calcium lanthanum zirconium oxide CaLa$_2$ZrO$_6$ [R3] by r²SCAN => lowest Γ-point phonon frequency excluding acoustic modes (imaginary reported as negative) 113.4 1/cm, orientationally averaged electronic relative permittivity ε$_r$,∞ 4.197, static refractive index n(0) averaged over directions 2.049, refractive index difference n$_e$ − n$_o$ -0.063
Cu-Pd-Ag compound CuPdAg$_4$ [C2/m] by PET-MAD-S 1.6 (machine-learned potential) => lowest Γ-point phonon frequency excluding acoustic modes (imaginary reported as negative) 80.38 1/cm
hafnium zirconium tin sulfide HfZrSn$_2$S$_8$ [C2/m] by r2SCAN+rVV10 (remark: doubtful: it includes the strain energy of another functional's geometry) => formation energy -1.17 eV/atom
strontium gallium arsenide Sr$_3$Ga$_2$As$_4$ [C2/m], keeping the Sr$_3$In$_2$As$_4$ lattice by AM05 => electronic density of states near the Fermi level (within about 0.2 eV) 0.070 states/eV per atom
fluorite-type CoSi2 [Fm-3m], +2% biaxial strain in the (111) plane, other dimensions held by r²SCAN => product of resistivity and electron mean free path in the ab plane 9.574 10⁻¹⁶ Ω m², c-axis resistivity scaling figure of merit (ρ$_{0λ}$) 9.501 10⁻¹⁶ Ω m², E(ε) − E(0) 13.88 meV/atom, mean in-plane stress (negative in compression) 8.469 GPa
2H-WTe2 [P63/mmc] by HSE06 => theoretical E$_g$^dir 1.355 eV
Mg2LaNbO6 [I4/m] by PBEsol => V/N 13.7 Å3/atom
CsNa2Bi [Fm-3m] by SOGGA (remark: without LO-TO splitting) => maximum zone-center phonon frequency (no LO-TO splitting) 121 1/cm
MgAg2SiTe4 [I-42m], -3% biaxial (100) strain at constant perpendicular cell length by PBEsol => E(ε) − E(0) 17.85 meV/atom, mean in-plane stress (negative in compression) -3.335 GPa
ZnCd$_4$SeTe$_4$ [I$\bar{4}$m2] by vdW-DF => V/N 34.9 Å3/atom
AgCuGe$_2$N$_2$O$_2$ [Pm] by PBEsol => static dielectric constant 9.1
ZnSnBi2 [I-42d] by PBEsol (remark: metallic, and in good metals electrons carry most of the heat; the lattice part leaves out scattering by electrons, so may be too high) => lowest Γ-point phonon frequency excluding acoustic modes (imaginary reported as negative) 24.92 1/cm, Tr(κ$_L$)/3 at room temperature 3.697 W m-1 K-1, lattice contribution to the thermal conductivity normal to the c axis at room temperature 3.723 W m-1 K-1, lattice thermal conductivity κ$_L$ along c at room temperature 3.644 W m-1 K-1, average κ$_L$ at room temperature (isotopically pure) 3.713 W m-1 K-1
BaZn$_2$GeGa [I4mm] by vdW-DF3-opt2 => formation energy -0.42 eV/atom
WAlS3O [P-1] by PBEsol => electronic density of states near the Fermi level (within about 0.4 eV) 0.340 states/eV per atom, VRH shear modulus G 44.18 GPa, Young's modulus (Voigt–Reuss–Hill average) 105.7 GPa, maximum phonon frequency at Γ (simulation cell) 698.0 1/cm, Poisson's ratio (Hill) 0.196, polycrystalline longitudinal elastic wave velocity v$_l$ 4.756 km/s
AlZr$_4$C$_2$Sb [P$\bar{6}$m2] by PBEsol => compression modulus 137 GPa
cerium nickel oxide Ce$_3$Ni$_2$O$_6$ [I4/mmm] by PBEsol+SOC (remark: doubtful) => magnetic moment 0.14 Bohr magnetons per atom
rubidium gallium germanide RbGaGe [P6$_3$/mmc] by PBEsol => formation energy -0.18 eV/atom
cadmium zinc sulfide Cd$_4$ZnS$_5$ [I$\bar{4}$m2] by PET-OMAD-S (machine-learned potential) => VRH shear modulus G 19.31 GPa, Young's modulus (Voigt–Reuss–Hill average) 52.57 GPa, single-crystal elastic constant C11 94.77 GPa, single-crystal elastic constant C12 37.35 GPa, single-crystal elastic constant C13 55.86 GPa, single-crystal elastic constant C33 79.96 GPa
Nb5Mo3 [P4/mmm] by HSE06 => electronic density of states near the Fermi level (within about 0.2 eV) 0.660 states/eV per atom
MoSnS$_2$Se$_2$ [P$\bar{6}$m2] by LDA (remark: without LO-TO splitting) => maximum zone-center phonon frequency (no LO-TO splitting) 359 1/cm
Ni-Au-Ag compound NiAuAg$_2$ [R3m] by HSE06 => electronic density of states near the Fermi level (within about 0.2 eV) 0.286 states/eV per atom, spin polarisation near the Fermi level -17.15 %, largest atomic spin magnetic moment 1.188 Bohr magnetons
barium tin oxide Ba$_4$Sn$_3$O$_{10}$ [I4/mmm] by rigid-ion Morse (force field) (remark: without LO-TO splitting) => maximum zone-center phonon frequency (no LO-TO splitting) 672 1/cm
gallium orthoniobate [F$\bar{4}$3m] by r2SCAN+D3(BJ) => lowest Γ-point phonon frequency excluding acoustic modes (imaginary reported as negative) -30.13 1/cm, orientationally averaged electronic relative permittivity ε$_r$,∞ 2.350, static refractive index n(0) averaged over directions 1.533, refractive index difference n$_e$ − n$_o$ 0.000
In$_3$Na$_3$SeS$_5$ [P31m], at a pressure of 0.5 GPa by PET-OMAD-S (machine-learned potential) => V/N 21.2 Å3/atom
vacancy-ordered double perovskite caesium hexachloroplatinate [Fm$\bar{3}$m], at a pressure of 1 GPa by PET-OMat-S (machine-learned potential) => V/N 30.1 Å3/atom [measured: Cs2PtCl6 (Fm-3m) at ambient pressure: volume = 29.41 Å³/atom (diffraction)]
H6O2ICl [R3m], -1% biaxial strain in the (0001) plane by HSE06+D3 => lattice parameter along the a axis 4.907 Å, ρ 2.308 g cm⁻³, mean nearest-neighbour distance 1.231 Å, shortest I–neighbor distance in the first coordination shell 2.264 Å, distance from iodine to the furthest atom in its first coordination sphere 2.264 Å, ε$_⊥$ (normal to the (0001) plane) 1.675 %
palladium nickel silicide PdNiSi [P4$_2$/mmc] by r²SCAN => lowest Γ-point phonon frequency excluding acoustic modes (imaginary reported as negative) 132.9 1/cm, ρ$_{ph}$(300 K) in the ab plane 7.891 uOhm cm, e-ph resistivity at room temperature (I ∥ c) 5.167 uOhm cm, electron-phonon coupling strength λ 0.233, electron mean free path at room temperature 19.01 nm
SnS2 [Pna21] by DSH => theoretical E$_g$^dir 3.530 eV [measured: SnS2 (CdI2 type (C6), P-3m1): smallest direct gap = 2.88 eV (direct transition, optical absorption)]
niobium platinum silicide NbPtSi [P6$_3$mc] by PBEsol+DMFT => theoretical band-gap energy 0.00 eV
Zn$_2$SCl$_2$ [P$\bar{3}$m1] by HSE06+D3 => ρ 4.007 g cm⁻³, mean nearest-neighbour distance 2.476 Å, lattice parameter along the a axis 3.562 Å, unit-cell edge length c 8.817 Å, avg. NN distance at the Zn site (6 neighbors) 2.494 Å
Hf2WPd [P4/mmm], +4.5% uniaxial strain along [110] by TPSS => electronic density of states near the Fermi level (within about 0.2 eV) 0.743 states/eV per atom, mean Fermi velocity ⟨v$_F$⟩ 3.929 10⁵ m/s
Mg-Hf-Ga compound MgHfGa$_6$ [P4/mmm] by N12 => V/N 16.7 Å3/atom